Compound & Symmetry & Case & experimental value & Method & Remark & Result \\
\hline
MgZrPtPd & #216 & (110) slab, 11.4 Å thick film & - & r2SCAN+D3(BJ)+SOC & - & electron work function 3.99 eV \\
Pd$_6$SnBi$_2$ & #8 & - & - & BEEF-vdW & - & near-Fermi-level density of states (DOS, window half-width ≈ 0.4 eV) 0.384 states/eV per atom \\
HgZn$_5$S$_3$Se$_3$ & #6 & V$_{\mathrm{Se}}^{0}$ center (site 2 of 3), 24-atom supercell, referenced to the pure elements & - & r²SCAN & - & E$_f$ 3.99 eV \\
Ti$_4$MnTe$_4$ & #87 & - & - & GGA-PBEsol & - & net spin moment 0.18 μB/atom \\
Sc$_4$SeS$_3$ & #65 & S$_{\mathrm{Se}}^{0}$ center, simulation box of 32 atoms & - & DFT-LDA & - & near-Fermi-level density of states (DOS, window half-width ≈ 0.4 eV) 0.515 states/eV per atom \\
Ca$_4$PdAu$_2$Ag & #166 & V$_{\mathrm{Au}}^{0}$ center, simulation box of 32 atoms & - & GGA-PBEsol & - & near-Fermi-level density of states (DOS, window half-width ≈ 0.4 eV) 0.556 states/eV per atom \\
MgCu2SiS4 & Pmn21 & - & band gap = 3.2 eV (powder, UV/Vis/NIR diffuse reflectance) & vdW-DF-cx & - & calculated width of the largest electronic gap close to E$_F$ 1.939 eV; calculated ε(lowest unoccupied) − ε(highest occupied) 1.939 eV \\
Li$_4$AgCu & #38 & - & - & GGA-PBEsol & doubtful: the cell and its end members may not have kept one structure & E$_{mix}$ (ref. Ag$_5$Cu and Li$_5$Cu, both Amm2) -98.01 meV per atom \\
U$_2$OsAl$_3$ & #194 & - & - & GGA-PBEsol & - & net spin moment 0.72 μB/atom \\
Ba$_2$Sr$_3$InGa$_5$ & #187 & - & - & r²SCAN & - & near-Fermi-level density of states (DOS, window half-width ≈ 0.4 eV) 0.583 states/eV per atom \\
CaMnFeGe2 & I-4m2 & (100) surface, 3.9 Å film & - & r2SCAN+SOC & - & net spin moment 1.01 μB/atom \\
LaCuS$_2$ & #62 & (100) slab, 14.3 Å thick film & - & HSE & - & electron affinity χ 3.00 eV \\